DFT results

Cs2Mo3Re3Sb3Se3 (P-6) was studied in r²SCAN+rVV10, where its V/N equals 27 A^3/atom.
Within DFT-r2SCAN, rhombohedral LiIrPd3Zn3 (#166) is found to have a V/N of 13 A^3/atom.
Within DFT-r2SCAN, monoclinic MgZn7Ge4O16 (#3) is found to have a V/N of 10 A^3/atom.
Within DFT-r2SCAN, orthorhombic ThGeTe (#44) is found to have a V/N of 27 A^3/atom.
La2InGe2 (P4/mbm) was studied in r²SCAN+rVV10, where its V/N equals 26 A^3/atom.
tetragonal LaAgOSe (#129) was studied in DFT-r2SCAN, where its V/N equals 20 A^3/atom.
monoclinic Hg2CdZnSeS3 (#8) was studied in DFT-r2SCAN, where its V/N equals 25 A^3/atom.
Within r²SCAN+rVV10, Rh2SnTe (Pmn21) is found to have a V/N of 19 A^3/atom.
rhombohedral CsPt3In5Ga (#166) was studied in r²SCAN+rVV10, where its V/N equals 26 A^3/atom.
cubic CuRh2Te4 (#227) was studied in r²SCAN+rVV10, where its V/N equals 24 A^3/atom.
Within DFT-r2SCAN, trigonal Co6GeSi (#164) is found to have a V/N of 11 A^3/atom.
tetragonal CaSc2Pt3 (#123) was studied in DFT-r2SCAN, where its V/N equals 19 A^3/atom.
Bi2O3 (C2) was studied in DFT-r2SCAN, where its V/N equals 18 A^3/atom. Measurements on Bi2O3 (P-421c) find a volume of 16.88 Å³/atom (diffraction).
Within DFT-r2SCAN, hexagonal Laves phase Mn2Co3Ge is found to have a V/N of 13 A^3/atom.
monoclinic Cs3Ta2As4O12Cl (#11) was studied in r²SCAN0, where its V/N equals 20 A^3/atom.
Pa2SnO6 (C2/c) was studied in DFT-r2SCAN, where its V/N equals 15 A^3/atom.
Within DFT-r2SCAN, HfCoH2 (Cmcm) is found to have a V/N of 9 A^3/atom.
K2NiF4-type barium orthoplumbate was studied in DFT-HSE06, where its V/N equals 18 A^3/atom. Experimentally, it has a volume of 17.44 Å³/atom (diffraction).
Within DFT-r2SCAN, monoclinic Lu2Si2O7 (lutetium pyrosilicate) (#14) is found to have a V/N of 12 A^3/atom. As measured, Lu2Si2O7 (C2/m) has a volume of 12.51 Å³/atom (293 K, diffraction).
trigonal CaZr6C2 (#164) was studied in DFT-r2SCAN, where its V/N equals 21 A^3/atom.
monoclinic Sr24MoSi7O8 (#6) was studied in r²SCANh, where its V/N equals 26 A^3/atom.
Within DFT-r2SCAN, tetragonal Sr2TiSnN4 (#82) is found to have a V/N of 16 A^3/atom.
orthorhombic Bi2Mg7NiO11 (#39) was studied in r²SCAN+U, where its V/N equals 11 A^3/atom.
Within DFT-r2SCAN, Gd16MnSi7O40 (P1) is found to have a V/N of 13 A^3/atom.
Within DFT-r2SCAN, tetragonal Fe3Rh2Ga (#123) is found to have a V/N of 13 A^3/atom.
Within DFT-r2SCAN, CdCoO3 (Pnma) is found to have a V/N of 10 A^3/atom.
tetragonal FeCo2Ni2 (#139) was studied in DFT-r2SCAN, where its V/N equals 11 A^3/atom.
Within DFT-r2SCAN, hexagonal Re3B4 (#194) is found to have a V/N of 10 A^3/atom.
Within DFT-r2SCAN, NbAsS2 (P-3m1) is found to have a V/N of 22 A^3/atom.
trigonal GeS2 (germanium disulfide) (#164) was studied in r²SCAN+rVV10, where its V/N equals 20 A^3/atom. As measured, GeS2 (I-42d) has a volume of 22.88 Å³/atom (diffraction).
beta-NaFeO2-type magnesium tin nitride was studied in DFT-r2SCAN, where its V/N equals 14 A^3/atom.
trigonal Al(NH3)PO4 (#143) was studied in r²SCAN+rVV10, where its V/N equals 11 A^3/atom.